DFT results

Q: What does PBEsol give for orthorhombic Ta5Al (space group Cmmm) (remark: without LO-TO splitting)?
A: The top zone-centre optical mode is 297 1/cm.

Q: What does PBEsol give for triclinic BaSrC4 (space group P-1)?
A: The bulk modulus K is 46 GPa.

Task: estimate the PBEsol+D4 result for ceria (CeO2) (space group Fm-3m).
Answer: total (electronic + ionic) dielectric constant 28
As measured, it has a static permittivity of 23 (microwave dielectric resonator).

Task: estimate the PET-OMat-S+D3(BJ) (machine-learned potential) result for In2Al2SSe3 (space group Cm).
Answer: volume 26 Å³/atom

Task: estimate the PBE0 result for rhombohedral Al5N2PAs2 (space group R3m).
Answer: theoretical band gap 0.6 eV

Q: What does r2SCAN+SOC give for trigonal Cd5ZnS2Te4 (space group P3m1)?
A: The harmonic average of the effective mass of holes over crystal directions is 0.192 m0.

Q: What does PBEsol give for orthorhombic Hf3MoSi2 (space group Cmmm) (remark: without LO-TO splitting)?
A: The top zone-centre optical mode is 335 1/cm.

Task: estimate the optB86b-vdW result for orthorhombic LaAg2Au2 (space group Immm).
Answer: average DOS within approximately ±0.4 eV of the Fermi level 0.415 states/eV per atom

Task: estimate the PET-MAD-S 1.6 (machine-learned potential) result for hexagonal ZrIrP (space group P-62m) (remark: without LO-TO splitting).
Answer: top zone-centre optical mode 359 1/cm

Task: estimate the WC result for cubic Au3VSe4 (space group P-43m) (-0.75% biaxial strain in the (110) plane).
Answer: strain energy 0.569 meV atom⁻¹ and avg. in-plane stress (+ = tension) -0.414 GPa

Task: estimate the TPSS result for Ti2CoAl3 (space group R-3m) (remark: doubtful: it includes the strain energy of another functional's geometry).
Answer: enthalpy of formation -0.4 eV/atom

Q: What does rigid-ion Morse (force field) give for trigonal Mg2SiO4 (space group P-3m1) (+1.2% uniaxial strain along [1-100])?
A: The volume is 11 Å³/atom.
As measured, unstrained Mg2SiO4 (Pnma) has a volume of 10.33 Å³/atom (298 K, diffraction).